Cu<sub>3</sub>Au [I4/mmm, no. 139] by r²SCAN => cell length a 3.738 Å, c 7.465 Å, mass per unit volume 12.34 g cm⁻³, mean distance to the closest neighbouring atom 2.641 Å, closest atom–atom distance 2.641 Å
Zn<sub>3</sub>Pd<sub>2</sub>PtMg<sub>3</sub> [P-62m, no. 189] by r²SCAN => cell length a 7.502 Å, c 2.872 Å
ordered GeS<sub>1.5</sub>Se<sub>0.5</sub> [Cm, no. 8], P at the S position (site 2 of 3), 8.33% P by r²SCAN+D3(BJ) => cell length a 10.72 Å, cell parameter along the b axis 5.931 Å, c 5.871 Å, mean dopant-site bond length (CN = 2) 2.325 Å, volumetric strain based on volume per atom -0.940 %
SnTi<sub>2</sub> [P6<sub>3</sub>/mmc, no. 194], Mg at the Ti position (11-fold site), 1 in 24 by r²SCAN => cell length a 4.730 Å, c 5.654 Å, mean dopant-site bond length (CN = 11) 2.953 Å, volumetric strain based on volume per atom 0.631 %
In5As3Sb2 [C2/m] by r²SCAN => cell length a 13.02 Å, cell parameter along the b axis 5.846 Å, c 9.207 Å
NiTi<sub>3</sub> [Pm-3n, no. 223], Mo at the Ti position, 1 in 24 by r²SCAN => cell length a 4.912 Å, mean dopant-site bond length (CN = 14) 2.844 Å, volumetric strain based on volume per atom -0.289 %
PtCa<sub>2</sub>Ge<sub>3</sub> [P6/mmm, no. 191], Na at the Ca position (next to 8 Ge and 4 Pt), 1 in 8 by r²SCAN => cell length a 8.438 Å, c 4.252 Å, mean dopant-site bond length (CN = 12) 3.233 Å, volumetric strain based on volume per atom 0.352 %
ZrTiCN [R3m, no. 160] by r²SCAN => cell length a 3.169 Å, c 15.50 Å
Hf2NiCu3Al2 [P3m1], Sc substituting for Hf (14-fold site), 1 in 8 by r²SCAN => cell length a 4.154 Å, c 7.921 Å, mean dopant-site bond length (CN = 14) 2.893 Å, volumetric strain based on volume per atom 0.225 %
VCa<sub>2</sub>O<sub>4</sub> [Pbam, no. 55] by HSE => cell length a 5.650 Å, cell parameter along the b axis 9.237 Å, c 3.176 Å, mass per unit volume 3.909 g cm⁻³, mean distance to the closest neighbouring atom 2.033 Å, closest atom–atom distance 1.831 Å
Ta2WMo5N8 [P3m1], P substituting for N (site 3 of 8), 4.17% P by r²SCAN => cell length a 2.878 Å, c 23.16 Å, mean dopant-site bond length (CN = 6) 2.326 Å, volumetric strain based on volume per atom 1.972 %
Zr8Ni3Au [C222], Pt substituting for Ni (site 1 of 3), 1 in 9 by r²SCAN => cell length a 5.274 Å, cell parameter along the b axis 9.429 Å, c 9.267 Å, mean dopant-site bond length (CN = 10) 2.797 Å, volumetric strain based on volume per atom 0.834 %
Pt4Cu [C2/m] by r²SCAN => cell length a 8.666 Å, cell parameter along the b axis 3.892 Å, c 6.130 Å
Sr2AgGeSi2 [Fmmm], Al substituting for Si, 1 in 8 by r²SCAN => cell length a 8.593 Å, cell parameter along the b axis 9.239 Å, c 14.87 Å, mean dopant-site bond length (CN = 3) 2.471 Å, volumetric strain based on volume per atom 1.026 %
Rh<sub>6</sub>VMg<sub>5</sub> [Cmmm, no. 65] by r²SCAN => cell length a 4.327 Å, cell parameter along the b axis 12.96 Å, c 6.182 Å, mass per unit volume 7.563 g cm⁻³, mean distance to the closest neighbouring atom 2.604 Å, closest atom–atom distance 2.553 Å
Ga<sub>2</sub>MgCa [Fm-3m, no. 225], Zn at the Mg position, 1 in 8 by r²SCAN => cell length a 6.942 Å, mean dopant-site bond length (CN = 8) 2.968 Å, volumetric strain based on volume per atom -1.137 %
Ga<sub>9</sub>In<sub>13</sub>Al<sub>2</sub>Se<sub>24</sub> [P31m, no. 157], close pair by r²SCAN+D3(BJ) => cell length a 6.748 Å, c 33.15 Å, minimum Al–Al separation 2.648 Å
NbW, (010) film, about 11 Å thick ({100} on the underlying cubic axes) by GGA-PBEsol => cell length a 4.521 Å, cell parameter along the b axis 9.066 Å, mean distance to the closest neighbouring atom 2.646 Å, thickness excluding van der Waals radii 9.643 Å
CoTl<sub>3</sub>Cl<sub>5</sub> [I4/mcm, no. 140], Rb at the Tl position (8-fold site), 1 in 12 by r²SCAN => cell length a 8.428 Å, c 14.43 Å, mean dopant-site bond length (CN = 8) 3.316 Å, volumetric strain based on volume per atom 0.673 %
RaS2 [C2/c], O substituting for S, 1 in 16 by HSE => cell length a 9.381 Å, cell parameter along the b axis 4.886 Å, c 9.299 Å, mean separation between the doped site and its nearest neighbour (NN) 1.694 Å, volumetric strain based on volume per atom -2.097 %
ordered In<sub>0.25</sub>Ga<sub>0.5</sub>Al<sub>0.25</sub>P [Pmm2, no. 25], Cd at the In position, 1 in 4 by r²SCAN => cell length a 3.928 Å, cell parameter along the b axis 3.899 Å, c 11.26 Å, mean dopant-site bond length (CN = 4) 2.533 Å, volumetric strain based on volume per atom -0.227 %
NbGdO<sub>4</sub> [C2/c, no. 15], Au at the Nb position, 1 in 4 by GGA-PBEsol => cell length a 6.942 Å, cell parameter along the b axis 10.92 Å, c 5.077 Å, mean dopant-site bond length (CN = 4) 1.994 Å, volumetric strain based on volume per atom 0.129 %
L12 SnPd<sub>3</sub>, Cr at the Sn position, 1 in 8 by r²SCAN => cell length a 3.990 Å, mean dopant-site bond length (CN = 12) 2.801 Å, volumetric strain based on volume per atom -0.906 %
monazite-type LaAsO<sub>4</sub> by HSE => cell length a 6.781 Å, cell parameter along the b axis 7.236 Å, c 8.427 Å, cell angle beta (conventional cell) 126.2 ° [lab value: b = 7.21 Å (X-ray diffraction, on the paper's own axes)]